DFT results

compound; symmetry; system; functional; remark; result; lab value
TiVMoCo; P4mm, #99; -; optB86b-vdW; -; "DOS within ~0.2 eV of EF 0.944 states/eV per atom; Fermi-surface average of vF 2.180 10⁵ m/s"; -
BaPtAl2(11-20); R3m, #160; 6.5 Å thick; optB88-vdW; doubtful; DOS within ~0.2 eV of EF 0.793 states/eV per atom; -
Co2FeAl; Fm-3m; Si substituting for Al, 1 in 8; DFT-PBEsol; -; "net magnetic moment of the simulation cell (spin only) 40.29 Bohr magnetons; highest spin magnetic moment among all atomic sites 2.752 Bohr magnetons"; -
Sn4PSe3(100); I4/mmm, #139; 14.5 Å thick; EV93; -; DOS within ~0.2 eV of EF 0.372 states/eV per atom; -
Pt3SnSeS7; Cm; -; rVV10; -; "G_Hill 29.11 GPa; Young's modulus (Voigt–Reuss–Hill average) 72.50 GPa; νH 0.245"; -
Sb2Se2Te; R3m, #160; I-on-Se substitution (I_Se) (6-fold site), site fraction 1/14; r²SCAN+D3(BJ); -; "length of lattice vector a 4.167 angstrom; cell parameter along the c axis 29.46 angstrom; average bond length at the dopant site (6 nearest neighbors) 3.229 angstrom; change in cell volume per atom 2.301 %"; -
PuCu2Si2; I4/mmm, #139; Ag-on-Cu substitution (Ag_Cu), site fraction 1/10; HSE03; not the ground state; "DOS within ~0.4 eV of EF 0.220 states/eV per atom; spin polarisation near the Fermi level 5.50 %; net magnetic moment of the simulation cell (spin only) 25.04 Bohr magnetons; highest spin magnetic moment among all atomic sites 4.745 Bohr magnetons"; -
AuBi; -; (001)-oriented film, thickness ≈ 12 Å, Cu substituted for the outermost Au; hybrid DFT (HSE06); -; theoretical energy band gap 0.00 eV; -
MoSTe; Pnma, #62; N-on-S substitution (N_S), site fraction 1/8; rVV10; doubtful; "net magnetic moment of the simulation cell (spin only) 0.333 Bohr magnetons; highest spin magnetic moment among all atomic sites 0.047 Bohr magnetons"; -
TaMoAs4; Cm; Nb substituting for Ta, 1 in 6; BEEF-vdW; -; energy of substitution -0.30 eV; -
Ni2CuAl4; R3m, #160; -; DFT (r2SCAN); -; DOS within ~0.2 eV of EF 0.422 states/eV per atom; -
Au2Ag3(001); C2/m, #12; 4.5 Å thick; r²SCAN+SOC; -; work function Φ 4.40 eV; -
La5Ru2Zn; Fmmm, #69; Hf-on-La substitution (Hf_La) (3-fold site), site fraction 1/20; DFT (r2SCAN); -; DOS within ~0.4 eV of EF 0.914 states/eV per atom; -
Ca4Mg; P-421c; -; DFT-PBEsol; -; frequency of the lowest Γ-point optical mode (negative values denote imaginary frequencies) 38.01 1/cm; -
Y3Cu2(100); Cmmm, #65; 6.6 Å thick; hybrid DFT (HSE06); doubtful: it includes the strain energy of another functional's geometry; surface formation energy 1.14 J/m2; -
MgTi4N5(001); Immm, #71; 7.5 Å thick; hybrid DFT (HSE06); doubtful: it includes the strain energy of another functional's geometry; surface formation energy 3.25 J/m2; -
K2NiF4-type dicalcium silicate; -; -; DFT (r2SCAN); -; "length of lattice vector a 3.566 angstrom; cell parameter along the c axis 11.64 angstrom"; a = 3.564, c = 11.66 Å (powder)
Co5Ge; Cmmm, #65; neutral Co-site vacancy (V_Co) (site 1 of 3), supercell size: 36 atoms; DFT (r2SCAN); -; "average outward relaxation of the first-neighbor shell around the defect -0.020 angstrom; maximum host-atom displacement 0.083 angstrom"; -
ZrCo4P2(001); P4_2/mnm, #136; 8.7 Å thick; PBEsol+DMFT; -; "largest screened d-shell local moment in the paramagnetic phase 0.579 Bohr magnetons; largest instantaneous d-shell magnetic moment 1.510 Bohr magnetons; quasiparticle mass renormalization 1.692"; -
Sc2InN3(010); Pmmn, #59; 9.1 Å thick; HSEsol; -; conduction band minimum below the vacuum level 2.32 eV; -
Cs2CaSe2; C2/c; -; DFT-PBEsol; -; "theoretical max. energy gap near EF 2.224 eV; theoretical occupied-unoccupied gap 2.224 eV"; -
Sr2Pd3AlSi4; C222; Pt substituting for Pd (5-fold site), 1 in 9; HISS; -; DOS within ~0.4 eV of EF 0.285 states/eV per atom; -
Ga2S2Te; I4_1md, #109; P-on-S substitution (P_S), site fraction 1/12; HSE12s; -; theoretical occupied-unoccupied gap 0.000 eV; -
CdGaSbSe(11-20); R3m, #160; 15.1 Å thick; DFT-PBEsol; -; conduction band minimum below the vacuum level 4.14 eV; -